Simulation summary

compound	symmetry	case	theory	remark	result	expt.
Mo2NiPt	#25	at 2 GPa	GGA-PBEsol	-	volume per atom 13.8 Å3/atom	-
FeMn3Ti4	#139	I4/mmm order with 50% unlike pairs	MACE-MPA-0 (machine-learned potential)	-	transverse sound velocity vt of the polycrystalline aggregate 3.527 km s⁻¹; Debye temperature derived from elastic moduli 497.7 K	-
Cr3Ir	#221	-	HSE	-	D(E) averaged from about 0.2 eV below to about 0.2 eV above EF 0.732 states/eV per atom; Fermi velocity averaged over the Fermi surface 6.017 10⁵ m/s	-
V3NiO8	Cm	-	r²SCAN+rVV10	-	D(E) averaged from about 0.4 eV below to about 0.4 eV above EF 0.192 states/eV per atom; spin polarization around the Fermi energy 97.68 %; largest atomic spin magnetic moment 1.449 μB	-
Ag2S2Sr	#139	-	GGA-PBEsol	-	lowest zone-centre optic mode frequency (negative when imaginary) 33.75 cm-1	-
CdPd6	#148	-	GGA-PBEsol	-	lowest zone-centre optic mode frequency (negative when imaginary) 37.77 cm-1	-
AsCo2MgP	#42	I4mm order	HSE	-	computed band-gap energy 0.00 eV	-
Ag4Co3Cu5	#156	-	HSE	-	heat of formation 0.09 eV/atom	-
F6NO2P	#12	at 1 GPa	vdW-DF-cx	-	volume per atom 10.8 Å3/atom	-
Be2Cd3S3Te2	#119	-	PET-OMAD-S (machine-learned potential)	-	bulk modulus 60 GPa	-
As4O7Te	#2	-	r²SCAN+D4	-	computed band-gap energy 1.88 eV	-
La2Fe4RhB4	Fmmm	-	MACE-MPA-0 (machine-learned potential)	-	volume per atom 12.9 Å3/atom	-
Ce2CoRuSi2	#115	-	mBEEF	doubtful: it includes the strain energy of another functional's geometry	heat of formation -0.71 eV/atom	-
Hf3Nb	#63	-	PET-OMat-S (machine-learned potential)	-	polycrystalline shear modulus in the Voigt-Reuss-Hill approximation 39.56 GPa; Young's modulus E in the Hill approximation 106.1 GPa; Poisson's ratio from the Hill-averaged bulk and shear moduli 0.341; polycrystalline P-wave velocity 3.670 km s⁻¹; transverse sound velocity vt of the polycrystalline aggregate 1.802 km s⁻¹; Debye temperature derived from elastic moduli 216.9 K	-
Ni7Ag2	P-62m	-	PBEsol+SOC	-	D(E) averaged from about 0.2 eV below to about 0.2 eV above EF 1.794 states/eV per atom; largest atomic spin magnetic moment 0.726 μB; max. abs. orbital moment on a single atom 0.071 μB	-
Ge2PdZr	#129	-	r²SCAN	-	volume per atom 17.3 Å3/atom	-
NiSc3	#63	-	GGA-PBEsol	-	heat of formation -0.25 eV/atom	-
AsK3P2	#15	-0.8% uniaxial strain along [100]	optPBE-vdW	-	strain-induced change in total energy -0.027 meV atom⁻¹; uniaxial stress σ (positive in tension) 0.099 GPa	-
In4O8Si	#12	at 8 GPa	WC	-	electron band mass 0.17 m_e	-
tetragonal perovskite barium titanate	-	-	HSE	-	strong-absorption onset (α = 10 μm⁻¹) 4.395 eV; reflectance R at λ = 589 nm 14.31 %; refractive index at 589 nm 2.217; extinction coefficient at 589 nm 0.000; refractive index at 193 nm 1.895; extinction coefficient at 193 nm 1.593	refractive index = 2.4 (perovskite)
AlO4W	#12	-	GLLB-SC	doubtful	direction-averaged hole mass mh (harmonic mean) 7.514 m_e	-
alpha-quartz germanium dioxide	-	-3% uniaxial strain along [0001], other dimensions held	r²SCAN	-	strain-induced change in total energy 5.320 meV atom⁻¹; uniaxial stress σ (positive in tension) -3.797 GPa	-
Mg2GeO4	Fd-3m	-	HSE	-	electron band mass 0.34 m_e	-
Ba2Nb5O9	#123	+3% biaxial strain in the (001) plane	PET-OMat-S (machine-learned potential)	-	volume per atom 14.4 Å3/atom	unstrained Ba2Nb5O9 (P4/mmm): volume = 13.29 Å³/atom (diffraction)
LiO2I	C2/c	-	AM05	doubtful: the gap is so narrow that the bands may be inverted	electron band mass 0.35 m_e	-
Rh2CuGe	Fm-3m	-	PBEsol+SOC	-	bulk modulus 232 GPa	-
As4S3Se2	#15	-1.2% uniaxial strain along [100]	MGGAC	-	electron band mass 0.58 m_e	-
C32H26P2O4	#2	-	rVV10	-	electron band mass 2.04 m_e	-
Au2BiK4P	#38	+1% uniaxial strain along [100]	DFT-LDA	-	computed smallest direct gap 0.883 eV	-
MoO6TiV2	#146	-	MACE-MPA-0 (machine-learned potential)	doubtful: it relaxed to a cell whose proportions differ from the given one's by over 8%	single-crystal elastic constant C44 86.63 GPa; Poisson's ratio from the Hill-averaged bulk and shear moduli 0.347; polycrystalline P-wave velocity 7.316 km s⁻¹; transverse sound velocity vt of the polycrystalline aggregate 3.538 km s⁻¹; Debye temperature derived from elastic moduli 528.0 K	-
CInMoNb	#164	-	r²SCAN	-	bulk modulus 172 GPa	-
Co2Te	#63	-	rVV10	-	D(E) averaged from about 0.2 eV below to about 0.2 eV above EF 0.749 states/eV per atom; spin polarization around the Fermi energy 25.59 %; largest atomic spin magnetic moment 1.328 μB	-